Calculated properties

Crystal & Space group & Case & lab value & Functional & Remark & Atomic volume [Å^3/atom] \\
\hline
tungsten(VI) chloride & R$\bar{3}$ & pressure: 6 GPa & WCl6 (R-3) at ambient pressure: volume = 25.50 Å³/atom (diffraction) & r2SCAN+rVV10 & - & 20.5 \\
C$_{34}$H$_{42}$N$_{6}$NiS$_{4}$ & P$\bar{1}$ & - & volume = 10.96 Å³/atom (296 K, diffraction) & DFT (LDA) & doubtful: the cell isn't fully relaxed & 9.2 \\
TiIr intermetallic & P4/mmm & uniaxial strain ∥ [001]: -1.6% & unstrained TiIr (P4/mmm): volume = 15.21 Å³/atom (diffraction) & PET-OMat-S (machine-learned potential) & - & 15.0 \\
rhombohedral Lu$_{6}$MoO$_{12}$ & - & - & - & DFT (r2SCAN) & - & 12.8 \\
C$_{3}$H$_{6}$O & P2$_{1}$/c & pressure: 3 GPa & C3H6O (P21/c) at ambient pressure: volume = 8.06 Å³/atom (293 K, diffraction) & rVV10 & - & 7.0 \\
Np$_{2}$Rh$_{2}$Zn intermetallic & P4/mbm & - & - & DFT-PBEsol & - & 18.7 \\
cubic perovskite sodium metaniobate & - & - & volume = 12.24 Å³/atom (diffraction) & DFT (r2SCAN) & - & 12.3 \\
GaAl$_{7}$P$_{2}$As$_{6}$ & Pm & biaxial ε$_{∥}$ = +2%, (100) plane & - & DFT (r2SCAN) & - & 22.8 \\
Ga$_{5}$N$_{2}$PAs$_{2}$ & R3m & - & - & DFT (r2SCAN) & - & 17.5 \\
sodium lithium scandium sulfide (NaLiSc$_{2}$S$_{4}$) & P3m1 & biaxial ε$_{∥}$ = -1.5%, (0001) plane & - & DFT (r2SCAN) & - & 18.8 \\
O3-type sodium cobalt oxide & - & uniaxial strain ∥ [1$\bar{1}$00]: -0.5% & - & WC & - & 9.4 \\
Bi2Y2Te3S3 & Pm & - & - & r2SCAN+D3(BJ) & - & 30.1 \\
barium iridium oxide (Ba$_{2}$IrO$_{4}$) & I4/mmm & biaxial ε$_{∥}$ = -2%, (001) plane & - & rev-vdW-DF2 & - & 15.2 \\
SnAs$_{4}$Se$_{7}$ & P$\bar{3}$m1 & - & - & BEEF-vdW & - & 25.7 \\
LaPt$_{2}$Al$_{2}$ intermetallic & P4/nmm & - & - & MS-B86bl & - & 19.4 \\
lanthanum tin telluride (La$_{4}$SnTe$_{4}$) & C2/m & - & - & DFT (r2SCAN) & - & 39.3 \\
MgO & R3m & - & MgO (Fm-3m): volume = 9.34 Å³/atom (diffraction) & revTPSS & - & 12.0 \\
LiNbIrAl intermetallic & F$\bar{4}$3m & - & - & PET-OMat-S+D3(BJ) (machine-learned potential) & - & 14.2 \\
NbIrCuAl intermetallic & P4/nmm & - & - & BEEF-vdW & - & 14.7 \\
GaAlPAs & Pmm2 & -2% biaxial strain in the (001) plane & - & DFT (LDA) & - & 20.8 \\
calcium thallium iodide (CaTl$_{2}$I$_{4}$) & C2/m & - & - & DFT (LDA) & - & 37.0 \\
tin titanium fluoride (SnTiF$_{6}$) & Fm$\bar{3}$m & - & - & SevenNet-0 (machine-learned potential) & - & 19.9 \\
Fe$_{2}$Pd$_{2}$Ni$_{5}$ intermetallic & C2/m & biaxial ε$_{∥}$ = +3%, (010) plane & - & DFT (r2SCAN) & - & 12.1 \\
copper zirconium telluride (Cu$_{2}$ZrTe$_{3}$) & Imm2 & - & - & DFT-PBEsol & - & 27.8 \\
lithium manganese arsenide (LiMnAs) & P4/nmm & - & - & MACE-MPA-0 (machine-learned potential) & not the ground state & 16.4 \\
Ti$_{6}$Si$_{2}$BC & C2/m & biaxial ε$_{∥}$ = +2%, (001) plane & - & DFT (r2SCAN) & - & 14.3 \\
carbon diselenide & Pbcn & pressure: 2 GPa & - & DFT (LDA) & - & 23.1 \\
Cs2MoI3Br3 & P-3m1 & -1% biaxial strain in the (0001) plane & - & DFT-PBEsol & - & 36.2 \\
Sr$_{4}$Te$_{3}$S & Pm$\bar{3}$m & uniaxial strain ∥ [001]: +1% & - & DFT (LDA) & - & 33.0 \\
BaAg2Ga & R-3m & - & - & optB86b-vdW & - & 26.0 \\
AuCd-type MoPt & - & biaxial ε$_{∥}$ = -1.5%, (001) plane & - & MEAM (force field) & - & 14.6 \\
RuAl$_{2}$ intermetallic & I4/mmm & uniaxial strain ∥ [001]: +1% & - & WC & - & 13.8 \\